Computed values

DFT (r2SCAN) predicts that hafnium-site bismuth in Hf2CN4 (P-3m1, no. 164) (on 1 of 8 sublattice sites) has a net μ_spin per cell of 1 μ_B and a maximum atom-resolved spin moment of 0.149 μ_B. BLYP gives vanadium-site molybdenum in VCu3S4 (I-42m, no. 121) (on 1 of 4 sublattice sites) (remark: doubtful: it includes the strain energy of another functional's geometry) a substitution energy of 1.1 eV. When CoMnGe (hexagonal Ni2In-type, P63/mmc) is measured, the ordered moment is 2.4 μB (for Mn, NMR). DFT (r2SCAN) predicts that CoMnGe (Cmcm, no. 63) has a near-Fermi-level density of states (DOS, window half-width ≈ 0.4 eV) of 0.458 states/eV per atom, a spin polarization P close to the Fermi level of -10.23 % and a maximum atom-resolved spin moment of 3.608 μ_B. DFT (PBEsol) predicts that niobium-site germanium in A15 IrNb3 (on 1 of 24 sublattice sites) has a substitution energy of 0.1 eV. PET-MAD-S 1.6 (machine-learned potential) gives Zn3Rh4Mg (R-3m, no. 166) a V/N of 14 A^3/atom. rVV10 gives tellurium-site phosphorus (site 1 of 3) in Sn5Te6 (C2/m, no. 12) (on 1 of 18 sublattice sites) a lattice parameter a of 7.632 Å, a length of lattice vector b of 4.411 Å, a c of 21.75 Å, a mean dopant–neighbour distance over the 6 closest atoms of 3.006 Å and a lattice volume change on a per-atom basis of -2.069 %. DFT (PBEsol) gives Al6Rh2CoRu3 (Cmmm, no. 65) (remark: doubtful: it relaxed to a cell whose proportions differ from the given one's by over 8%) a V/N of 13 A^3/atom. vdW-DF-C09 gives a neutral scandium-on-magnesium antisite in Nb2ScMgN4 (P2/m, no. 10) (32-site supercell) a near-Fermi-level density of states (DOS, window half-width ≈ 0.4 eV) of 0.320 states/eV per atom. DFT (r2SCAN) predicts that the Zn2SrK2S4(010) surface (C2/m, no. 12) (film thickness 4.0 Å) has an E_vac − E_VBM of 4.7 eV. DFT (r2SCAN) predicts that ZnHg3CdTe5 (R3m, no. 160) has a calculated E_gap of 0.0 eV. vdW-DF-C09 predicts that Pb3SnTi12 (Imm2, no. 44) (remark: doubtful: it includes the strain energy of another functional's geometry) has an energy relative to the composition-weighted average of Ti3Sn and Ti3Pb in their Cmcm forms of 0.539 meV per atom. hybrid DFT (HSE06) predicts that neutral interstitial hydrogen in Zr4GeP2 (P21/m, no. 11) (28 atoms per supercell, pure elements as reference) (remark: doubtful: it includes the strain energy of another functional's geometry) has an energy of formation of -0.8 eV.